First-principles data

Sn substituting for Ga (site 1 of 2) in ScInGaN3 [C2/m] (1 in 4) was studied in HSE06, where its calculated widest band gap in the vicinity of the Fermi level equals 2.326 eV and its calculated E_gap (HOMO-LUMO) equals 0.000 eV.

A cobalt dopant on a copper site (site 1 of 2) in Sr2Cu3O5 [Cmmm, #65] (substituted fraction x = 1/12) was studied in HISS, where its maximum site-projected spin moment equals 2.576 μ_B.

GeS2 (germanium disulfide) [P4_2/nmc, #137] was studied in HSE06+D3, where its a equals 3.471 Å and its length of lattice vector c equals 11.46 Å. When it is measured, a = 3.469, c = 10.975 Å (powder, Rietveld refinement).

Within r²SCAN+SOC, the (0 0 1) MgLa2 surface [Cmcm, #63] (14.3 Å thick film) (remark: doubtful: it includes the strain energy of another functional's geometry) is found to have a γ_surf of 0.79 J m⁻².

Within HSEsol+SOC, Cu4In2SnSb [Pm, #6] is found to have a density of states N(E) averaged over approximately EF ± 0.4 eV of 0.271 states/eV per atom.

Mg2MnI6 [P-31m, #162] was studied in r²SCAN+SOC, where its magnetization M equals 0.56 μ_B/atom.

The (1 0 0) surface plane of IrF4 (iridium tetrafluoride) [Fdd2, #43] (9.4 Å thick film) was studied in HSE06, where its maximum site-projected spin moment equals 1.544 μ_B.

Within HSEsol, a (10-10) surface slab of Mn2Ge (t ≈ 14 Å, outermost Mn atoms replaced with Ni) is found to have a magnetization M of 2.10 μ_B/atom.

Within PBEsol, CoCuCr2O8 [C2/m, #12] (remark: doubtful) is found to have a reflectivity at 589 nm of 32.24 % and an extinction coefficient κ (λ = 193 nm) of 1.621.

A cadmium dopant on a silicon site in SrSiO3 (strontium metasilicate) [Pm-3m, #221] (substituted fraction x = 1/8) was studied in r2SCAN, where its average distance from the impurity site to the 6 nearest atoms equals 2.312 Å and its lattice volume change on a per-atom basis equals 16.41 %.

the (10-10) V3Mo3Sb2 surface [R32, #155] (6.1 Å thick film) was studied in r2SCAN, where its γ_surf equals 2.15 J m⁻².

A tantalum dopant on a zirconium site in ZrNb2CN2 [P-3m1, #164] (substituted fraction x = 1/4) was studied in PBEsol+DMFT, where its largest long-lived d-shell local moment in the paramagnetic state equals 0.032 μ_B and its largest instantaneous d-shell magnetic moment equals 1.645 μ_B.

Within TASK, a gallium dopant on an aluminum site in Ta2Co2Al [P4/mbm, #127] (substituted fraction x = 1/6) is found to have a density of states N(E) averaged over approximately EF ± 0.4 eV of 0.523 states/eV per atom.

Au4InSb3 [Cmmm, #65] was studied in r2SCAN, where its density equals 11.43 g/cc, its mean nearest-neighbour distance equals 2.841 Å and its average distance d_avg from In to the 6 nearest atoms equals 2.850 Å.

Within r²SCAN+D3(BJ)-ATM, a silver dopant on a cadmium site in monoclinic H2CdO2 (substituted fraction x = 1/6) (remark: doubtful: it includes the strain energy of another functional's geometry) is found to have a substitutional energy of 2.98 eV.

A chromium dopant on a manganese site in MnPt3 [P6_3/mmc, #194] (Cr doping level: 25%) was studied in PBEsol, where its a equals 5.462 Å, its length of lattice vector c equals 4.489 Å, its average distance from the impurity site to the 12 nearest atoms equals 2.728 Å and its lattice volume change on a per-atom basis equals -0.598 %.

Within PBEsol, the (100) surface of Ti2MoAl3 [Cmmm] (4.1 Å film) is found to have a work function of 4.34 eV.

Within MS0, Ta5Nb4Ru [P4/mmm, #123] is found to have a density of states N(E) averaged over approximately EF ± 0.2 eV of 1.038 states/eV per atom.

Within PBEsol, Be substituting for Si in Mg2SiO4 [Fd-3m] (1 in 4) is found to have a total magnetic moment per cell of 2 μ_B and a maximum site-projected spin moment of 0.315 μ_B.

Within PBEsol, a gallium dopant on a tin site in Au2Zn3Sn2 [P6_3/mmc, #194] (substituted fraction x = 1/12) is found to have a density of states N(E) averaged over approximately EF ± 0.4 eV of 0.317 states/eV per atom.

the (1 1 0) CdSn3Te4 surface [P4/mmm, #123] (9.3 Å thick film) was studied in HISS (remark: doubtful: it includes the strain energy of another functional's geometry), where its γ_surf equals 0.21 J m⁻².

Within r²SCAN+rVV10, the (10-11) Ag7Cu2 surface [R-3, #148] (8.3 Å thick film) is found to have a density of states N(E) averaged over approximately EF ± 0.2 eV of 0.275 states/eV per atom.

Within r2SCAN, In3AlSb4 [Amm2, #38] is found to have a ΔHf of -0.23 eV atom⁻¹.

the (1 0 0) CsRbPdSe2 surface [Imm2, #44] (15.3 Å thick film) was studied in HISS, where its calculated minimum vertical band gap equals 0.935 eV.